formula & symmetry & case & measured & functional & remark & result \\
\hline
wurtzite zinc oxide & No. 186 & +1% uniaxial strain along [11-20] & unstrained ZnO (P63mc): volume = 11.80 Å³/atom (diffraction) & PET-OMat-S (machine-learned potential) & - & average volume per atom 12 Å3/atom \\
Ba$_{2}$TiTaO$_{6}$ & No. 123 & on the lattice of Ba2ZrTaO6 & - & rMS-RPBEl & - & DOS within ~0.2 eV of E$_{F}$ 0.273 states/eV per atom \\
Li$_{3}$Ga & No. 225 & at 3 GPa & - & r2SCAN & - & average volume per atom 15 Å3/atom \\
TiSi$_{2}$C$_{3}$ & No. 156 & - & - & PET-OMAD-S (machine-learned potential) & - & average volume per atom 11 Å3/atom \\
copper germanium sulfide & No. 44 & -1.2% uniaxial strain along [001] & - & PBEsol & - & DOS within ~0.2 eV of E$_{F}$ 0.102 states/eV per atom; E$_{strained}$ − E$_{unstrained}$ 0.455 meV per atom; σ$_{uniaxial}$ (tensile > 0) -0.664 GPa \\
CoBiS & No. 31 & +2.25% biaxial strain in the (010) plane & - & PBEsol & - & average volume per atom 18 Å3/atom \\
cubic BaNbO$_{3}$ & - & - & - & LDA & without LO-TO splitting & highest-frequency Γ mode without LO–TO splitting 580 cm^-1 \\
La2NiCuGe2 & P-6m2 & - & - & r2SCAN & - & ρ$_{0λ}$ along c 315.5 10⁻¹⁶ Ω m² \\
hydrogen bromide phase III & - & at 1.5 GPa & - & HSE06+D3 & - & calculated lowest direct bandgap 5.993 eV \\
Nb$_{3}$C$_{2}$As & No. 194 & - & - & HSE06 & - & average volume per atom 13 Å3/atom \\
CsKPbF6 & P312 & - & - & r2SCAN & - & mean clamped-ion dielectric constant 1.929; directionally averaged long-wavelength refractive index 1.389; optical birefringence (extraordinary minus ordinary) -0.021 \\
SnCdS$_{2}$ & No. 164 & - & - & AM05 & doubtful: the gap is so narrow that the bands may be crossed or inverted & calculated band-gap energy 0.1 eV \\